Computed values

Task: estimate the GGA-PBEsol result for BaFeSbO6 (P312) (no spin).
Answer: theoretical energy band gap 0.00 eV

Q: What does r2SCAN+D3(BJ)-ATM give for Li₂In₂SiS₆ (#9)?
A: The ΔH_f is -1.11 eV/atom.

Task: estimate the r²SCAN result for Ta₂Co (#140) (remark: doubtful: the average over energy may be far from the value at the Fermi level itself, and can even change the other way).
Answer: electronic DOS in a window of about ±0.2 eV centered on the Fermi energy 0.829 states/eV per atom

Q: What does vdW-DF give for Sr2AuO2I (R-3m)?
A: The ΔH_f is -2.24 eV/atom.

Q: What does PET-OMat-S+D3(BJ) (machine-learned potential) give for BeCd₂SSe₂ (#8) (remark: without LO-TO splitting)?
A: The maximum zone-center phonon frequency (no LO-TO splitting) is 550 cm^-1.

Q: What does r²SCAN give for AmCl₂ (#14)?
A: The volume is 28.4 Å³ per atom.

Task: estimate the AM05 result for MnCo₂Al₃ (#123).
Answer: magnetization M 0.30 μB per atom

Task: estimate the PET-OMAD-S (machine-learned potential) result for V7Cu (Im-3m).
Answer: ΔH_f 0.05 eV/atom

Q: What does r²SCAN give for ScAl₆GaN₈ (#156) (uniaxial strain ∥ [0001]: +1.2%)?
A: The optical transition energy (median) is 8.659 eV, the energy relative to the unstrained structure is 1.474 meV per atom and the axial stress under uniaxial loading (tensile positive) is 3.814 GPa.

Q: What does GLLB-SC give for Sn₂Pb₂GeSTe₄ (#44) (ε_biax = +0.5% in the (001) plane)?
A: The theoretical energy band gap is 1.07 eV.

Task: estimate the GGA-PBEsol result for KNaLiNiO₂ (#119).
Answer: ΔH_f -1.12 eV/atom

Q: What does DFT-LDA give for tantalum pentoxide (#55)?
A: The theoretical minimum direct band gap is 2.965 eV.
Experiment gives Ta2O5 (Amm2) a band gap of 4.0 eV (powder, diffuse reflectance).

Q: What does HSE06+BSE give for gamma-SeO2 (Pmc21) (+5.4% shear strain between [001] and [100])?
A: The binding energy E_bind of the lowest momentum-direct exciton is 1.001 eV, the energy of the first bright exciton is 4.266 eV and the refractive index n at 589 nm with electron-hole interaction is 2.208.
Experiment gives unstrained SeO2 (P42/mbc) a refractive index of 1.76 (at 589 nm).

Q: What does rev-vdW-DF2 give for SnGeTe3 (P21/c)?
A: The volume is 33.2 Å³ per atom.

Q: What does GGA-PBEsol give for MnCo2Ge (Fm-3m) (+0.8% biaxial strain in the (001) plane)?
A: The optical reflectance for 589 nm light is 58.73 %, the n at 589 nm is 4.584, the extinction coefficient at 589 nm is 3.639, the n at 193 nm is 2.013 and the extinction coefficient at 193 nm is 1.753.

Task: estimate the GGA-PBEsol result for OsMn2Al3 (P4/mmm).
Answer: volumetric mass density 8.159 g/cm^3, mean nearest-neighbour distance 2.546 angstrom, unit-cell edge length a 3.004 angstrom, lattice constant c 8.596 angstrom and mean distance between the osmium site and the 8 closest atoms 2.563 angstrom

Q: What does HSE give for MgCdSe₂ (#38) (ε_biax = +0.5% in the (100) plane)?
A: The volume is 29.4 Å³ per atom.

Task: estimate the revTPSS result for CsK₂AsO₄ (#121).
Answer: theoretical energy band gap 3.88 eV

Task: estimate the GGA-PBEsol result for TlNiAlF₆ (#149) (remark: doubtful: two programs disagree under PBEsol).
Answer: theoretical energy band gap 1.40 eV

Q: What does GGA-PBEsol give for potassium peroxide (#64) (uniaxial strain ∥ [100]: -0.75%)?
A: The energy relative to the unstrained structure is 0.229 meV per atom and the axial stress under uniaxial loading (tensile positive) is -0.413 GPa.

Task: estimate the vdW-DF-cx result for Y₂CI₂ (#164).
Answer: C33 50.30 GPa, C44 12.10 GPa and Poisson's ratio (Hill) 0.241

Q: What does DFT-LDA give for Cd₅ZnS₄TeSe (#6)?
A: The theoretical energy band gap is 0.17 eV.

Task: estimate the GGA-PBEsol result for La₂GaAl₂Sn (#187).
Answer: theoretical energy band gap 0.00 eV

Q: What does r2SCANh give for ilmenite-type nickel titanate (uniaxial strain ∥ [0001]: +2%)?
A: The maximum spin magnetic moment on a single atom is 1.710 Bohr magnetons.
Experiment gives unstrained NiTiO3 (ilmenite, R-3) an ordered moment of 2.25 μB (for Ni).